mTASK gives C₇H₁₆F₃NO₃S (#2) a calculated electronic band gap of 9.7 eV.

In experiments on GaS (3-layer polytype, R-3m), the band gap is 2.55 eV (film, room-temperature photoluminescence). r2SCAN+rVV10 gives gallium monosulfide (#166) (+1% equibiaxial strain in (10-10)) a calculated electronic band gap of 2.1 eV.

In the lab, unstrained AgGaS2 (I-42d) shows a band gap of 2.7 eV. r2SCAN0 predicts that chalcopyrite AgGaS2 (I-42d) (+1.2% biaxial strain in the (100) plane) has a calculated electronic band gap of 3.2 eV.

r²SCAN gives La₂Ni₂O₅ (#15) (under 4 GPa pressure) a calculated electronic band gap of 0.4 eV.

DD-r2SCANH gives Cu₂HgSiS₄ (#121) a calculated electronic band gap of 1.4 eV.

PBEsol predicts that ordered Na₀.₅Li₀.₅NbTe₂ (#164) (using the NaLiNb₂Se₄ cell parameters) has a calculated electronic band gap of 0.5 eV.

GW (G₀W₀@PBE) gives InSe₂ (#164) a calculated electronic band gap of 0.0 eV.

HSE06 predicts that La₂Pd₄Pt₂In (#12) has a calculated electronic band gap of 0.0 eV.

In experiments on unstrained WS2 (3R, R3m), the optical gap is 2.07 eV. MN15 gives 3R-WS2 (R3m) (+3% shear strain between [1-100] and [11-20]) a calculated electronic band gap of 3.1 eV.

DD-r2SCANH predicts that calcium tetraborate (#63) (+3.6% equibiaxial strain in (001)) has a calculated electronic band gap of 10.1 eV.

revM06 gives MgCd3Zn2S6 (P3m1) (-1% biaxial strain in the (11-20) plane) a calculated electronic band gap of 3.9 eV.

HSE06 predicts that Co3Pd2 (R-3m) (spins ferromagnetic) has a calculated electronic band gap of 0.0 eV.